BaTaS3 (P63/mmc): theory against experiment

### Density
| source | value | notes |
|---|---|---|
| PBE | 5.764 g/cm³ | calculated |
| vdW-DF3-opt2 | 6.02 g/cm³ | calculated |
| vdW-DF-cx | 6.1 g/cm³ | calculated |
| r2SCAN+rVV10 | 5.94 g/cm³ | calculated |
| r²SCAN | 5.82 g/cm³ | calculated |
| PBEsol | 6.133 g/cm³ | calculated |
| HSEsol | 6.06 g/cm³ | calculated |
| measured | 5.8 g/cm³ | hexagonal, BaVS3 type |

### Lattice constant a
| source | value | notes |
|---|---|---|
| PBEsol | 6.78 Å | calculated |
| r²SCAN | 6.923 Å | calculated |
| PBE | 6.935 Å | calculated |
| measured | 6.846 Å | X-ray diffraction |
| measured | 6.826 Å | 2H-BaNiO3 type |

### Lattice constant c
| source | value | notes |
|---|---|---|
| PBE | 5.733 Å | calculated |
| PBEsol | 5.638 Å | calculated |
| r²SCAN | 5.7 Å | calculated |
| measured | 5.776 Å | 2H-BaNiO3 type |
| measured | 5.744 Å | X-ray diffraction |

### Volume
| source | value | notes |
|---|---|---|
| vdW-DF-cx | 22.58 Å³/atom | calculated |
| HSEsol | 22.73 Å³/atom | calculated |
| r2SCAN+rVV10 | 23.19 Å³/atom | calculated |
| PET-OMat-S (machine-learned potential) | 24.33 Å³/atom | calculated |
| r²SCAN | 23.67 Å³/atom | calculated |
| vdW-DF3-opt2 | 22.85 Å³/atom | calculated |
| SevenNet-l3i5 (machine-learned potential) | 24.08 Å³/atom | calculated |
| PBEsol | 22.44 Å³/atom | calculated |
| PBE | 23.88 Å³/atom | calculated |
| LDA | 21.73 Å³/atom | calculated |
| revPBE | 24.59 Å³/atom | calculated |
| PET-OMAD-S (machine-learned potential) | 22.61 Å³/atom | calculated |
| measured | 23.31 Å³/atom | diffraction |